## cadmium diarsenide in I4122, #98, S replacing As, 1 of 16 replaced
r²SCAN results
cell parameter a: 8.002 Å
c: 4.795 Å
average of the 4 shortest interatomic distances from the doping site: 2.598 Å
ΔV_atom/V_atom: 0.598 %

## Sc2InN3 in I4/mmm, #139
PET-OMat-S+D3(BJ) (machine-learned potential) results
Hill shear modulus: 126.4 GPa
VRH Young's modulus: 310.0 GPa

## boron phosphide in P63/mmc, #194, 2D sheet, layer count 2
HSE results
theoretical lowest direct band-gap energy E_dir: 0.920 eV
measured: BP (F-43m): smallest direct gap = 4.25 eV (film, photo- and electroreflectance)

## calcium zirconium sulfide(010) slab in Pnma, #62, thickness t = 5.5 Å
GGA-PBEsol results
average nearest-neighbor distance: 2.453 Å
film thickness (nucleus to nucleus): 5.688 Å
shortest interatomic distance d_min: 2.304 Å

## PtNiGe2(010) slab in Pmn21, #31, thickness t = 11.2 Å
CHGNet 0.3.0 (machine-learned potential) results
γ_surf: 0.9 J/m²

## Mn2AlB2 MAB phase in Cmmm
PET-OMat-S (machine-learned potential) results
cell volume per atom: 9 Å3/atom
measured: volume = 9.35 Å³/atom (diffraction)

## BaPbHf2O6 in Pmm2, neutral Hf vacancy, 30-atom cell
GGA-PBE results
remark: doubtful: the moment doesn't fit the electron count, so bands are partly filled on this k-mesh
theoretical maximum gap around the Fermi energy: 2.720 eV
theoretical HOMO-LUMO gap: 0.000 eV

## MgInAlO4(11-20) slab in R3m, #160, thickness t = 4.9 Å
GGA-PBEsol results
γ_surf: 1.4 J/m²

## NbWSe4 in Cm, #8, 2D sheet, layer count 2
rev-vdW-DF2 results
near-Fermi-level density of states (DOS, window half-width ≈ 0.2 eV): 0.543 states/eV per atom

## L12 NbZn3 in Pm-3m, #221, Al replacing Zn, 1 of 24 replaced
r²SCAN results
remark: doubtful: it includes the strain energy of another functional's geometry
energy of substitution: -0.7 eV

## SnGeSb2Te5(010) slab in Cm, #8, thickness t = 12.4 Å
HSEsol results
theoretical lowest direct band-gap energy E_dir: 0.786 eV

## zinc-blende cadmium sulphide(110) slab, thickness t = 6.2 Å
GGA-PBEsol results
γ_surf: 0.5 J/m²

## Ag3In(10-10) slab in P-3m1, #164, thickness t = 10.4 Å
rev-vdW-DF2 results
remark: doubtful: it includes the strain energy of another functional's geometry
γ_surf: 0.6 J/m²

## Heusler FeCo2In in Fm-3m, #225
GGA-PBEsol results
maximum local spin moment: 2.797 μ_B

## Ni2GeO4 in Fd-3m
LDA results
remark: doubtful
cell volume per atom: 9 Å3/atom

## A-lanthana, neutral Cu interstitial, supercell of 30 atoms
GGA-PBEsol results
theoretical maximum gap around the Fermi energy: 2.048 eV
theoretical HOMO-LUMO gap: 0.000 eV
measured: undoped La2O3 (P-3m1): band gap = 5.4 eV (single crystal, optical absorption edge)

## ordered Mg0.5Zn0.5O(10-10) slab in R-3m, #166, thickness t = 5.2 Å
rSCAN results
theoretical lowest direct band-gap energy E_dir: 0.971 eV
measured: Mg0.5Zn0.5O (alloy, P63mc): band gap = 4.5 eV (film)

## Ta5NbN6(10-10) slab in P-62m, #189, thickness t = 13.5 Å
GGA-PBE results
workfunction: 4.7 eV

## Ga2NP in P3m1, #156
GGA-PBEsol results
bulk modulus B0: 112 GPa

## ordered In0.5Ga0.5Se in P63mc, #186
PBE+D3(BJ) results
cell volume per atom: 27 Å3/atom

## 1T-tin(IV) selenide, 2D sheet, layer count 4
LDA results
theoretical bandgap: 0.4 eV
measured: bulk SnSe2 (P-3m1): band gap = 1.0 eV

## Rb2SnO2 in P212121, (100) surface, 5.9 Å film
GGA-PBE results
average nearest-neighbor distance: 2.359 Å
film thickness (nucleus to nucleus): 3.192 Å
shortest interatomic distance d_min: 2.024 Å

## cubic scandium mononitride, neutral N-site vacancy, 54-site supercell, μ_Sc at the Sc-rich limit
SevenNet-0 (machine-learned potential) results
energy of formation: -0.8 eV

## B3N2P in P3m1, #156, neutral B-site vacancy (next to 3 N), supercell of 24 atoms
GGA-PBE results
near-Fermi-level density of states (DOS, window half-width ≈ 0.4 eV): 0.204 states/eV per atom